DFT results

[DFT-PBE] Sn₄Se₃S [Pm-3m], biaxially strained by +3.6% in the (111) plane, cell otherwise fixed: avg. in-plane stress (+ = tension) = 3.413 GPa
[DFT-PBE] Sn₇C [P-43m], biaxially strained by -1.5% in the (001) plane: min. optical phonon freq. at Γ (imag. as negative) = 35.63 cm-1
[DFT-PBEsol] Pb3Ge3WO12 [R3] (remark: doubtful): hole effective mass mh* harmonically averaged over directions = 4.178 m₀
[rigid-ion Morse (force field)] SnGeO₄ [Cmmm], [100] axis strained by +1.5%, remaining dimensions unchanged (remark: without LO-TO splitting): highest-frequency Γ mode without LO–TO splitting = 897 cm-1
[DFT (LDA)] V₂NbTaO₁₀ [Pm]: calculated minimum direct band gap = 1.725 eV
[DFT-PBEsol] HfSc₂O₅ [Cmc2₁], [100] axis strained by -3.6%, remaining dimensions unchanged (remark: doubtful): me* = 1.65 m₀
[DFT-PBEsol] In₃BN₄ [Pm]: mass per unit volume = 6.712 g/cm^3, mean nearest-neighbor separation = 1.871 Å, lattice constant a = 5.313 Å, b-axis lattice constant = 3.333 Å, cell parameter along the c axis = 11.49 Å, lattice parameter β (conventional cell) = 91.12 °
[DFT-r2SCAN] Sn2S3Se [Imm2], +1.2% uniaxial strain along [100]: me* = 0.40 m₀
[DFT-r2SCAN] VCu₃Se₂S₂ [Cmm2], biaxially strained by +2.4% in the (010) plane: hole effective mass mh* harmonically averaged over directions = 0.682 m₀, elastic strain energy = 5.660 meV per atom, avg. in-plane stress (+ = tension) = 1.906 GPa
[DFT-PBE] Al4P2AsSb [Amm2]: mass per unit volume = 3.219 g/cm^3, mean nearest-neighbor separation = 2.447 Å, lattice constant a = 4.057 Å, b-axis lattice constant = 8.117 Å, cell parameter along the c axis = 11.48 Å, average nearest-neighbor distance at the 4-coordinate Al site = 2.488 Å
[HSE03] TaBiC₂ [P6₃mc], same cell size and shape as BiVC₂: calculated minimum direct band gap = 1.469 eV
[DFT-PBEsol] L11 PtCo [R-3m], antiferromagnetic order between adjacent (11-20) planes: electronic DOS in a window of about ±0.4 eV centered on the Fermi energy = 1.895 states/eV per atom, largest on-site spin moment = 1.463 μB, energy relative to the ferromagnetically initialized state = 259.7 meV per Co atom [observed: PtCo (P4/mmm): ordered moment 1.7 μB (for Co, on a powder)]
[DFT-PBE] LiIn3 [Pm-3m]: longitudinal sound velocity vl (polycrystalline) = 2.766 km s⁻¹, S-wave velocity of the polycrystalline material = 1.293 km s⁻¹, Debye temperature derived from elastic moduli = 150.1 K
[DFT-r2SCAN] InKCs₂I₆ [Fm-3m]: lattice constant a = 12.50 Å, mass per unit volume = 4.018 g/cm^3, mean nearest-neighbor separation = 3.260 Å, shortest center-to-vertex distance in the K coordination polyhedron = 3.332 Å, maximum first-shell K–neighbour separation r_max = 3.332 Å
[HSE06@PBE] Al₃P₂As [P3m1], +0.5% strain applied along the [0001] axis: calculated minimum direct band gap = 3.243 eV
[HSE06@PBE] ZnMg₂O₃ [Immm], biaxially strained by +2% in the (010) plane, cell otherwise fixed: calculated minimum direct band gap = 4.542 eV
[PBEsol+D3(BJ)] Au₂BrI [Amm2] (remark: doubtful: it includes the strain energy of another functional's geometry): ΔEf = -0.12 eV per atom
[revTPSS] NbBiSr₂O₆ [I4/m]: volume per atom = 15.0 Å³ per atom
[DFT (LDA)] VZr₃S₈ [P2/m]: electronic DOS in a window of about ±0.4 eV centered on the Fermi energy = 0.339 states/eV per atom, near-EF spin polarization = 58.50 %, largest on-site spin moment = 0.948 μB
[DFT-PBE] InGaN2 [P3m1], +2.4% uniaxial strain along [1-100]: lattice constant a = 3.453 Å, cell parameter along the c axis = 11.07 Å, mass per unit volume = 6.273 g/cm^3, mean nearest-neighbor separation = 2.037 Å, shortest center-to-vertex distance in the Ga coordination polyhedron = 1.950 Å, maximum first-shell Ga–neighbour separation r_max = 2.084 Å
[DFT-PBE] CoPtSi [F-43m]: min. optical phonon freq. at Γ (imag. as negative) = 222.7 cm-1
[DFT-PBEsol] Cs3CdCl5 [I4/mcm], on the lattice of Cs3ZnCl5: mean nearest-neighbor separation = 2.863 Å, average nearest-neighbor distance at the 4-coordinate Cd site = 2.437 Å
[PET-OMat-S (machine-learned potential)] Sn₂SSe [P4/mmm]: volume per atom = 26.4 Å³ per atom
[DFT-PBEsol] Mo₂CuCo [P4/mmm]: volume per atom = 13.0 Å³ per atom
[DFT-PBEsol] TaPbSe2 [P-6m2], -3% uniaxial strain along [11-20], other dimensions held (remark: doubtful): elastic strain energy = 9.456 meV per atom
[DFT-PBE] Nb₂CN [Imm2], biaxially strained by +1.5% in the (001) plane, cell otherwise fixed: electronic DOS in a window of about ±0.2 eV centered on the Fermi energy = 0.550 states/eV per atom, ⟨vF⟩ = 3.233 10⁵ m/s, elastic strain energy = 11.13 meV per atom, avg. in-plane stress (+ = tension) = 10.46 GPa
[WC] PdNa₂C₂ [P-3m1], biaxially strained by +2.4% in the (0001) plane: me* = 0.23 m₀
[PBE+U] Ni₅B₃O₉F [Cm]: magnetization M = 0.33 Bohr magnetons per atom
[PET-MAD-S 1.6 (machine-learned potential)] TiNbAl4 [Amm2]: min. optical phonon freq. at Γ (imag. as negative) = 186.7 cm-1
[DFT-PBE] VHf₂ [P-3m1], biaxially strained by -1% in the (0001) plane: lattice constant a = 3.112 Å, cell parameter along the c axis = 13.92 Å, mass per unit volume = 11.60 g/cm^3, mean nearest-neighbor separation = 2.804 Å, shortest center-to-vertex distance in the Hf coordination polyhedron = 2.851 Å, maximum first-shell Hf–neighbour separation r_max = 3.196 Å
[DFT-PBEsol] NbVC [P3m1], +3% biaxial strain in the (11-20) plane: electronic DOS in a window of about ±0.2 eV centered on the Fermi energy = 0.552 states/eV per atom, elastic strain energy = 29.55 meV per atom, avg. in-plane stress (+ = tension) = 12.49 GPa
[GFN1-xTB (tight binding)] wurtzite InAs [P6₃mc], under 3 GPa pressure: volume per atom = 26.7 Å³ per atom [observed: InAs (F-43m) at ambient pressure: volume 27.79 Å³/atom (diffraction)]